Simulation summary

Compound & Space group & Case & lab value & Method & Volume [Å³ per atom] \\
\hline
Sr4Ru2CoNiSi4 & Fmm2 & - & - & r2SCAN+rVV10 & 24 \\
Ce2AsCl2I & P4mm & - & - & DFT (PBEsol) & 25 \\
intermetallic TiW2Al6 & C222 & at 9 GPa & - & DFT (r2SCAN) & 15 \\
Ti2S2SeTe & Pm & - & - & r2SCAN+rVV10 & 22 \\
TlSe-type In0.5Ga0.5Te & I4/mcm & -1% biaxial strain in the (100) plane & - & SOGGA & 27 \\
VNbCN & C2/m & - & - & PET-MAD-S 1.6 (machine-learned potential) & 10 \\
aluminum zirconium carbide (Al4Zr2C5) & R-3m & -1.5% biaxial strain in the (10-10) plane & unstrained Al4Zr2C5 (R3m): volume = 11.86 Å³/atom (diffraction) & MACE-MPA-0 (machine-learned potential) & 12 \\
L12 Fe3Ga & - & - & volume = 12.67 Å³/atom (diffraction) & DFT (r2SCAN) & 12 \\
Sr2LuBiO6 & C2/m & -0.8% biaxial strain in the (010) plane & - & PET-OMat-S (machine-learned potential) & 15 \\
radium mercury phosphide (RaHg2P2) & P-3m1 & - & - & DFT (r2SCAN) & 27 \\
Y2Si2O7 & P21/m & - & volume = 12.79 Å³/atom (diffraction) & PET-OMat-S (machine-learned potential) & 13 \\
Zr2SnSSe5 & Cm & +0.8% biaxial strain in the (001) plane & - & r2SCAN+D3(BJ) & 26 \\